{"compound": "Cs3UF7", "space_group": "Cm, #8", "method": "r2SCAN+U", "U magnetic moment [Bohr magnetons]": 1.67}
{"compound": "Ba2PtGe", "space_group": "P2_1/m, #11", "method": "r²SCAN", "real part ε_1 of the complex permittivity for 633 nm light": 4.3, "ε″(633 nm)": 10}
{"compound": "PuGa2", "space_group": "P6/mmm, #191", "method": "r²SCAN", "Pu magnetic moment [Bohr magnetons]": 5.09}
{"compound": "TaNb12Bi3", "space_group": "Pmmm", "method": "r²SCAN", "number of 5d electrons per tantalum atom in filled states": 3.8, "occupied Ta 5d band centre relative to E_F [eV]": -1.90, "number of 4d electrons per niobium atom in filled states": 4.3, "occupied Nb 4d band centre relative to E_F [eV]": -1.89, "number of 6s electrons per bismuth atom in filled states": 1.5, "occupied Bi 6s band centre relative to E_F [eV]": -12.19}
{"compound": "Y3NiIr2Al3", "space_group": "P-62m, #189", "method": "r²SCAN", "B_0 [GPa]": 120}
{"compound": "Sn4Te5", "space_group": "P-3m1, #164", "method": "r2SCAN+rVV10", "remark": "metallic, and in good metals electrons carry most of the heat", "bulk-to-shear modulus ratio": 2.86, "longitudinal sound velocity [km/s]": 2.85, "v_t [km/s]": 1.39, "mean sound speed [km/s]": 1.56, "θ_Debye [K]": 147, "minimum phonon thermal conductivity [W/mK]": 0.31}
{"compound": "C32H20N4", "space_group": "P-1, #2", "method": "r2SCAN+rVV10", "NN C–H separation [Å]": 1.08, "NN C–N separation [Å]": 1.16, "d_NN(C–C) [Å]": 1.38}
{"compound": "ScPd2ZnAl2", "space_group": "P-3m1", "method": "r²SCAN", "unscreened Drude plasma energy [eV]": 5.61, "minimum unscreened plasma energy over polarizations [eV]": 5.05, "lowest plasmon excitation energy [eV]": 14.67, "localised surface plasmon Q factor (−ε_1/ε_2) for 633 nm light": 0.65, "solar absorptance α_s (opaque) [%]": 35, "visible light transmittance of a 10 nm film [%]": 36}
{"compound": "KCeTeBr2", "space_group": "Cmcm, #63", "method": "r2SCAN+rVV10", "number of 3p electrons per potassium atom in filled states": 6.0, "occupied K 3p band center relative to the valence band maximum [eV]": -13.55, "number of 5d electrons per cerium atom in filled states": 1.7, "number of 4f electrons per cerium atom in filled states": 1.2, "occupied Ce 4f band center relative to the valence band maximum [eV]": -0.19, "number of 5s electrons per tellurium atom in filled states": 1.7}
{"compound": "NbPtZn", "space_group": "Immm, #71", "method": "r²SCAN", "atomic volume [Å³ per atom]": 15}
{"compound": "MnCr2NbO8", "space_group": "Cmmm, #65", "method": "r2SCAN+U", "B_0 [GPa]": 224}
{"compound": "CsKUCl6", "space_group": "P-31c, #163", "method": "r2SCAN+U", "occupied U 5f band center relative to the valence band maximum [eV]": -0.77, "number of 3p electrons per chlorine atom in filled states": 5.5, "occupied Cl 3p band center relative to the valence band maximum [eV]": -2.31}
{"compound": "Hf2ZrNb", "space_group": "P4/mmm", "method": "r²SCAN", "abs. cross section per particle volume (small sphere in water, 400–700 nm) [μm²/μm³]": 21, "abs. cross section per particle volume (small sphere in water, 700–1350 nm) [μm²/μm³]": 3.9}
{"compound": "Cd4Te3O11(TeO3)", "space_group": "P-1, #2", "method": "r2SCAN shifted to the HSE06 gap", "long-wavelength refractive index": 2.03, "high-frequency dielectric constant": 4.13, "optical constant n at 589 nm": 2.09, "birefringence Δn at long wavelengths": 0.058, "refractive-index anisotropy at 589 nm": 0.064, "Abbe number V_d": 25}
{"compound": "Pd", "space_group": "R-3m", "method": "r²SCAN", "atomic volume [Å³ per atom]": 15, "experiment": "Pd (Fm-3m): volume 14.71 Å³/atom (diffraction)"}
{"compound": "ScCoCuAl", "space_group": "F-43m, #216", "method": "r²SCAN", "Sc-3d N(E_F) per eV per Sc atom": 0.64, "Co-3d N(E_F) per eV per Co atom": 0.39, "Cu-3d N(E_F) per eV per Cu atom": 0.13, "Al-3p N(E_F) per eV per Al atom": 0.35}
{"compound": "Zr4NiSi4", "space_group": "C2/m, #12", "method": "r²SCAN", "remark": "metallic, and in good metals electrons carry most of the heat", "bulk-to-shear modulus ratio": 1.47, "longitudinal sound velocity [km/s]": 7.10, "v_t [km/s]": 4.24, "mean sound speed [km/s]": 4.69, "θ_Debye [K]": 546, "minimum phonon thermal conductivity [W/mK]": 1.3}
{"compound": "Cs4OF2", "space_group": "Pbam", "method": "HSE06", "calculated smallest direct gap [eV]": 3.36, "calculated electronic band gap E_g with SOC included [eV]": 3.24}
{"compound": "BaPdGa2Ge", "space_group": "I4mm", "method": "r²SCAN", "mean Bader effective charge Q_B of Ba [e]": 1.24, "mean Bader effective charge Q_B of Pd [e]": -0.88, "mean Bader effective charge Q_B of Ga [e]": 0.17, "mean Bader effective charge Q_B of Ge [e]": -0.71}
{"compound": "Y5MgZn4", "space_group": "P4/mmm, #123", "method": "r²SCAN", "mean Bader effective charge Q_B of Y [e]": 1.39, "mean Bader effective charge Q_B of Mg [e]": -0.69, "mean Bader effective charge Q_B of Zn [e]": -1.57}
{"compound": "SrAl2Cl8", "space_group": "I4_1/acd, #142", "method": "r2SCAN+rVV10", "elastic modulus c11 [GPa]": 14.7, "elastic modulus c12 [GPa]": 14.6, "elastic modulus c13 [GPa]": 11.1, "elastic modulus c33 [GPa]": 25.4, "elastic modulus c44 [GPa]": 4.3, "elastic modulus c66 [GPa]": 6.9}
{"compound": "LaIrPtSn2", "space_group": "P4/nmm, #129", "method": "r²SCAN", "real part ε_1 of the complex permittivity for 633 nm light": -3.5, "ε″(633 nm)": 12}
{"compound": "Ba5Sn2Sb6", "space_group": "Pbam, #55", "method": "r2SCAN+rVV10", "electronic density of states N(E_F) with SO coupling [per eV per atom]": 0.013}
{"compound": "Rb3Mn2F7", "space_group": "I4/mmm, #139", "method": "r2SCAN+U", "electron DOS effective mass [m₀]": 0.50, "effective conduction band density of states (300 K) [per cm³]": 8.9e+18, "spacing of the two lowest conduction bands in the spin channel of the CBM [eV]": 1.35, "hole effective mass m_p* [m₀]": 42, "valence band DOS mass [m₀]": 29, "hole effective density of states (Nv) at 300 K [per cm³]": 3.9e+21}